La2InCd [P4/mmm] by r²SCAN+D4 => V/N 30.4 Å³ per atom
TaNb3Pd4 [I4/mmm] by r²SCAN+D3(BJ)-ATM+SOC => V/N 16.0 Å³ per atom
RhIn [P213] by HSE03 => V/N 17.0 Å³ per atom; vs lab value: RhIn (Pm-3m): volume = 16.32 Å³/atom (diffraction)
TiIrRhPt [Pmmm] by hybrid DFT (HSE06) => V/N 14.2 Å³ per atom
ilmenite-type magnesium metagermanate [R-3], +1% strain applied along the [0001] axis by DFT (PBEsol) => V/N 9.8 Å³ per atom; vs lab value: unstrained MgGeO3 (R-3): volume = 9.67 Å³/atom (diffraction)
Ba2HfOS3 [Immm] by r²SCAN+D3(BJ) => V/N 23.9 Å³ per atom
hexagonal molybdenum(IV) telluride, -1% biaxial strain parallel to (0001) by rev-vdW-DF2 => V/N 25.0 Å³ per atom; vs lab value: unstrained MoTe2 (P63/mmc): volume = 24.96 Å³/atom (diffraction)
Zr2Au3 [P4/nmm] by HSE12s => V/N 19.1 Å³ per atom
Sr3CaS4 [Pm-3m] by SG4 => V/N 25.7 Å³ per atom
BaZnAg3 [I4mm] by DFT (PBEsol) => V/N 23.0 Å³ per atom
Al6P3SbAs2 [Cm] by MACE-MPA-0 (machine-learned potential) => V/N 22.9 Å³ per atom
CaScCu2Si2 [P-3m1] by vdW-DF3-opt2 => V/N 17.3 Å³ per atom